DFT results

At the optB88-vdW level, Zr3NbTi4Si8 (Pmm2) shows a theoretical energy band gap of 0.00 eV.
According to WC, Sr3ZrTi2O9 (P-3m1) (+2.25% shear strain between [11-20] and [0001]) has a theoretical energy band gap of 2.09 eV.
At the DFT (r2SCAN) level, Cr2SrAs2 (I4/mmm) (ε_[001] = +2.4%, uniaxial) (remark: doubtful: it relaxed to a cell whose proportions differ from the given one's by over 8%) shows a theoretical energy band gap of 0.00 eV. When unstrained Cr2SrAs2 (I4/mmm) is measured, the band gap is 0 eV (metallic, no gap).
According to HSE06@PBE, monoclinic HfO2 (P21/c) (+2.4% biaxial strain in the (001) plane, other dimensions held) has a theoretical energy band gap of 5.86 eV. Experiment gives unstrained HfO2 (P21/c) a band gap of 5.9 eV.
According to mBJ, ordered Sn0.5Ge0.5O (Cmc2_1) has a theoretical energy band gap of 2.04 eV.
At the DFT (LDA) level, MoSSe (P-6m2) (P-6m2 order with 5% unlike pairs) shows a theoretical energy band gap of 0.33 eV. In the lab, MoSSe (Janus 1H monolayer, P3m1) shows an optical gap of 1.75 eV (monolayer, 77 K, photoluminescence).
At the HSE06@PBE level, perovskite MgGeO3 (Pnma) (+3% uniaxial strain along [001], other dimensions held) shows a theoretical energy band gap of 4.29 eV. In the lab, unstrained MgGeO3 (Pbca) shows an optical gap of 5.68 eV (polycrystal, 295 K, diffuse reflectance).
According to DFT (LDA), Zr3Si4C3Ge4 (R3m) has a theoretical energy band gap of 0.00 eV.
According to DFT-PBEsol, ordered Ge0.5Si0.5O2 (Pmn2_1) (+0.8% biaxial strain parallel to (001)) has a theoretical energy band gap of 2.78 eV.
At the PBE+D3 level, silver sulfide (Ag2S) (Pn-3m) shows a theoretical energy band gap of 1.63 eV. Experiment gives Ag2S (monoclinic phase I (distorted anti-PbCl2 type), P21/c) a band gap of 0.9 eV (synchrotron IR transmission).
According to DFT-PBE, MnFeNi6 (P4/mmm) (+2% biaxial strain in the (001) plane, other dimensions held) has a theoretical energy band gap of 0.00 eV.
According to DFT-PBEsol, FeSi-type osmium monosilicide (P2_13) has a theoretical energy band gap of 0.50 eV. In the lab, it shows a band gap of 0.34 eV (cubic FeSi type, 300 K).